First-principles data

| Compound | Symmetry | Case | Method | Remark | Result | expt. |
|---|---|---|---|---|---|---|
| CoPtCu₄ | R3̄m, no. 166 | - | MACE-MPA-0 (machine-learned potential) | without LO-TO splitting | highest zone-center phonon 238 cm⁻¹ | - |
| GaAlO₃ | R3, no. 146 | (0001)-plane biaxial strain: +2.25% | GLLB-SC | doubtful | hole mass (harmonic mean over directions) 1.246 m_e | - |
| CoRuCu | I4mm, no. 107 | - | LAK | doubtful: it includes the strain energy of another functional's geometry | formation energy 0.26 eV per atom | - |
| AlBN₂ | P3m1, no. 156 | uniaxial strain ∥ [0001]: -1.2% | GGA-PBEsol | - | lowest optical phonon at the zone centre (negative if imaginary) 301.6 cm⁻¹; mean electronic relative permittivity 4.905; long-wavelength refractive index (mean over directions) 2.215; birefringence (extraordinary less ordinary index) -0.011 | - |
| Cs2FBr | R-3m | - | HSE06@PBE | - | calculated smallest direct gap 5.456 eV | - |
| TaNbC | P-3m1 | - | GGA-PBE | - | volume 14.1 Å³ per atom | - |
| VMoS2Se2 | - | sheet | r²SCAN | - | density of states within about 0.2 eV of the Fermi level 0.457 states/eV per atom | - |
| HfW2VO8 | P-4m2 | - | GGA-PBEsol | - | magnetic moment 0.04 μB per atom | - |
| ZrNbCN | P4/mmm, no. 123 | P4/mmm ordering, 67% unlike pairs | GGA-PBE | - | density of states within about 0.4 eV of the Fermi level 0.375 states/eV per atom; energy relative to the P4mm order with 17% unlike pairs 28.75 meV/atom | - |
| MgZn3O4 | Pmm2 | at 10 GPa | GGA-PBEsol | - | calculated band gap 1.26 eV | Mg0.25Zn0.75O (alloy, wurtzite, P63mc): band gap 3.8 eV (film, 300 K, optical absorption) |
| In₂Al₂PAs₃ | R3m, no. 160 | - | PBE+D3(BJ) | - | calculated band gap 0.81 eV | - |
| SnSi4C5 | R3m | +3% uniaxial strain along [11-20] | PET-OMat-S (machine-learned potential) | - | volume 11.8 Å³ per atom | - |
| Bi2Te2Se | - | sheet, -1% biaxial strain in its plane | GGA-PBEsol | - | energy relative to the unstrained cell 1.600 meV/atom; mean in-plane stress, positive in tension -0.810 N/m | - |
| NiFe | R3̄m, no. 166 | uniaxial strain ∥ [112̄0]: +2% | GGA-PBEsol | - | volume 10.8 Å³ per atom | unstrained NiFe (P4/mmm): volume 11.49 Å³/atom (diffraction) |
| WMoO₆ | P4/nmm, no. 129 | - | LDA | - | formation energy -2.40 eV per atom | - |
| Ge₂SSe | Pm, no. 6 | (001)-plane biaxial strain: +1% | LDA | - | energy relative to the unstrained cell 1.382 meV/atom; mean in-plane stress, positive in tension 1.069 GPa | - |
| yttrium monoaluminate (YAlO₃) | R32, no. 155 | +2% (0001) biaxial strain, out-of-plane dimension fixed | HSE06@PBE | - | calculated band gap 5.63 eV | - |
| BaCaCr₂O₆ | P4/mmm, no. 123 | ferromagnetic (001) planes stacked antiferromagnetically | PBEsol+U | - | magnetic moment 0.00 μB per atom | - |
| Hf₇ZrN₈ | P6̄m2, no. 187 | (101̄0)-plane biaxial strain: -1% | GGA-PBEsol | - | lattice constant c 21.33 Å; density 13.43 g/cm³; mean distance to the nearest neighbour 2.231 Å; shortest distance from N to its first shell of neighbours 2.224 Å; longest distance from N to its first shell of neighbours 2.271 Å; strain normal to the (10-10) plane 0.541 % | - |
| Pt₄Bi₇Sb | R3, no. 146 | under +1.8% shear between [11̄00] and [112̄0] | GGA-PBE | - | density of states within about 0.4 eV of the Fermi level 0.388 states/eV per atom; energy relative to the unstrained cell 0.788 meV/atom; shear stress 0.510 GPa | - |
| Nb3C2 | P63/mmc | - | PET-MAD-S 1.6 (machine-learned potential) | - | formation energy -0.47 eV per atom | - |
| Cu₄Al₃ | C2/m, no. 12 | - | r²SCAN | - | shortest distance from Cu to its first shell of neighbours 2.503 Å; longest distance from Cu to its first shell of neighbours 2.740 Å | - |
| Pt2NiIn | C2/m | - | PET-OMat-S (machine-learned potential) | - | bulk modulus 164 GPa | - |
| InAl₃P₄ | R3m, no. 160 | +1.5% (101̄0) biaxial strain, out-of-plane dimension fixed | GGA-PBE | doubtful | electron effective mass 0.35 electron masses | - |